DFT results

formula  space group  system  method  remark  result  expt.
GaSiS3  P-31m  temperature: 300, mass of: Ga, mass: 114.8  Boltzmann equation in r2SCAN+rVV10, with Ga's mass set to 114.8  -  share of the lattice thermal conductivity that is tunnelling between modes at 300 K by the Boltzmann equation in r2SCAN, with one element's mass changed 6.59 %; share of the heat-carrying phonons' scattering that is by four-phonon collisions at 300 K by the Boltzmann equation in r2SCAN, with one element's mass changed 6.7 %; free path beyond which half of the heat is carried at 300 K by the Boltzmann equation in r2SCAN, with one element's mass changed 70.6 nm; lattice thermal conductivity along a at 300 K by the Boltzmann equation in r2SCAN, with one element's mass changed 3.66 W/(m K); lattice thermal conductivity along b at 300 K by the Boltzmann equation in r2SCAN, with one element's mass changed 3.66 W/(m K); lattice thermal conductivity along c at 300 K by the Boltzmann equation in r2SCAN, with one element's mass changed 1.58 W/(m K)  -
SrFeTeO₆  C2, #5  -  r2SCAN+U  -  free path beyond which half of the heat is carried at 300 K by the Boltzmann equation in r2SCAN+U 25.1 nm; share of the heat-carrying phonons' scattering that is by four-phonon collisions at 300 K by the Boltzmann equation in r2SCAN+U 4.6 %  -
Ba₂MgAs₂  Ibam, #72  -  r2SCAN+rVV10  -  lattice thermal conductivity in its best direction at 300 K by the Boltzmann equation in r2SCAN 2.06 W/(m K)  -
Hf₂Ni  I4/mcm, #140  (312) face, NSP calculation  r2SCAN  -  surface energy 2.1 J/m2  -
CuTaO₃  C2/m, #12  -  r2SCAN  -  density 7.08 g/cm³; energy above competing phases 42 meV/atom; cohesive energy 6.32 eV/atom  -
Sb2TeI  R-3m  -  r2SCAN+rVV10  -  volume 35 Å³/atom  -
Hg₂CdTe₂S  Imm2, #44  -  r2SCAN+rVV10  -  net moment 0.0 μB/atom  -
LaAu11Al  C2/m  -  r2SCAN  -  energy of formation -0.3 eV/atom  -
rocksalt PrBi  -  -  Meep, on r2SCAN+rVV10  -  wire-grid extinction ratio at 365 nm 30.6 dB; wire-grid transmittance at 365 nm 65 %  -
NaSrAs  P-62m  -  ensemble Monte Carlo (on r2SCAN's valleys corrected by HSE06)  -  mean velocity of electrons over their first 50 nm at 100 kV/cm 2.51 10⁷ cm/s; drift velocity of electrons at 100 kV/cm 0.77 10⁷ cm/s  -
half-Heusler MnPtSn  -  -  r2SCAN  -  volume 20 Å³/atom  volume 20.47 Å³/atom (diffraction)
ordered Mg₀.₈Zn₀.₂S  R3m, #160  -  r2SCAN+rVV10  -  lattice thermal conductivity in its best direction at 300 K by the Boltzmann equation in r2SCAN 20.30 W/(m K)  -
CaGeTe2  R-3m  -  HSE06  -  net moment 0.0 μB/atom  -
Cu2CdGeSe2S2  C2  (100) surface  r2SCAN  -  ionization energy 5.0 eV  -
stannite-type Cu₂ZnSiSe₄  -  -  HSE06  -  calculated least direct gap 1.61 eV  Cu2ZnSiSe4 (wurtz-stannite, Pmn21): smallest direct gap 2.35 eV (300 K)
CaHfO₃  Cmcm, #63  -  r2SCAN  -  lattice thermal conductivity in its best direction at 300 K by the Boltzmann equation in r2SCAN 13.77 W/(m K)  -
KNb₄O₄F₂  P4/mmm, #123  -  r2SCAN  -  shear modulus 83 GPa; Young's modulus 210 GPa  -
Sr4SnN4  C2/c  (10-1) surface  r2SCAN  -  surface energy 0.9 J/m2  -
ZrNi₄Zn  F4̄3m, #216  -  r2SCAN+rVV10  -  volume 12 Å³/atom  -
BeZnGe₂As₄  I4̄2m, #121  -  Boltzmann equation in r2SCAN+rVV10  -  share of the lattice thermal conductivity that is tunnelling between modes at 300 K by the Boltzmann equation in r2SCAN 0.30 %; mean width of the phonons, as a share of their frequency, at 300 K by the Boltzmann equation in r2SCAN 0.39 %  -
Pr₂Pt₃Si₅  Ibam, #72  -  r2SCAN  -  phonon-limited resistivity at 300 K 36 μΩ cm  -
Y₃ZnS₂  Immm, #71  -  linear response in r2SCAN  -  electron-phonon coupling λ 0.28  -
chalcopyrite AgAlS₂  -  -  r2SCAN with independent particles and HSE06's gap  -  Abbe number 18.4; spread of the onset of absorption between polarisations 0.27 eV; electronic permittivity by independent particles 5.10  -
orthorhombic CaMnO₃  -  -  time-dependent r2SCAN  -  main peak of electron energy loss by TDDFT 35.7 eV  -
monazite-type SrSeO₄  -  -  r2SCAN+rVV10  -  energy of formation -1.9 eV/atom  formation enthalpy -1143 kJ/mol (298 K)
Ag4Mo5O17  P-1  -  HSE06  -  volume 14 Å³/atom  -
La₂NiN  Cmcm, #63  -  r2SCAN  -  bulk modulus 82 GPa  -
MgCr₂B₆  Immm, #71  -  r2SCAN, from the Fermi surface  -  mean plasma frequency 3.02 eV  -
Dy₂SnS₅  Pbam, #55  -  r2SCANh  4f moments left out  net moment 0.0 μB/atom  -
zincblende GaP  -  -  ensemble Monte Carlo (on r2SCAN's valleys corrected by HSE06)  -  fall of the electrons' velocity between the field of its maximum and twice that field 13 %; maximum drift velocity of electrons 0.91 10⁷ cm/s; field at which electrons reach 90% of their maximum velocity 72 kV/cm; electron mobility along the field by Monte Carlo 250 cm²/(V s); mean energy of electrons at 100 kV/cm 0.139 eV; mean velocity of electrons over their first 50 nm at 100 kV/cm 0.94 10⁷ cm/s  -
Cu₈Al  I4/mmm, #139  -  r2SCAN  -  density 8.43 g/cm³; energy above competing phases 6 meV/atom; cohesive energy 3.95 eV/atom; states at Fermi level 0.30 per eV per atom  -
KGdO₂  R3̄m, #166  -  r2SCAN  -  net moment 0.0 μB/atom  -